Experimentally, unstrained Nb2O5 (orthorhombic, Pbam) has a band gap of 3.5 eV. When N-Nb₂O₅ (-1.5% biaxial strain in the (100) plane) is calculated with HSE06 hybrid DFT, the calculated minimum direct band gap is 3.705 eV, the ΔE vs. the undeformed cell is 5.329 meV/atom and the avg. in-plane stress (+ = tension) is -4.070 GPa.
When CaOF in C2/m is calculated with HSEsol+SOC, the calculated minimum direct band gap is 6.420 eV, the Voigt–Reuss–Hill shear modulus is 47.24 GPa, the VRH Young's modulus is 121.9 GPa, the VRH Poisson's ratio is 0.290, the longitudinal wave velocity of the polycrystalline aggregate is 7.000 km s⁻¹ and the vt (polycrystal) is 3.803 km s⁻¹.
When C18H12Br4 in P-1 (at 6 GPa) is calculated with HSE06+D3(BJ), the calculated minimum direct band gap is 1.776 eV.
As measured, unstrained TeO2 (Pbca) has an optical gap of 3.7 eV (optical absorption). We ran mBJ on β-TeO2 in Pbca (-3% biaxial strain in the (001) plane) and found that its calculated minimum direct band gap is 3.201 eV.
When CaHfSiGeO7 in P1 is calculated with DD-PBE0, the calculated minimum direct band gap is 7.604 eV.
We ran SCAN0 on Sc₆WO₁₂ in R3̄ (+2% uniaxial strain along [1-100]) and found that its calculated minimum direct band gap is 5.814 eV.
We ran TASK on KAgC2N2 in R-3m (-3% uniaxial strain along [1-100], other dimensions held) and found that its calculated minimum direct band gap is 4.714 eV.
When Cs₃Rb₃Bi₂ in P3m1 (-1.6% biaxial strain in the (0001) plane) is calculated with HSE06 hybrid DFT, the calculated minimum direct band gap is 0.498 eV, the ΔE vs. the undeformed cell is 1.661 meV/atom and the avg. in-plane stress (+ = tension) is -0.388 GPa.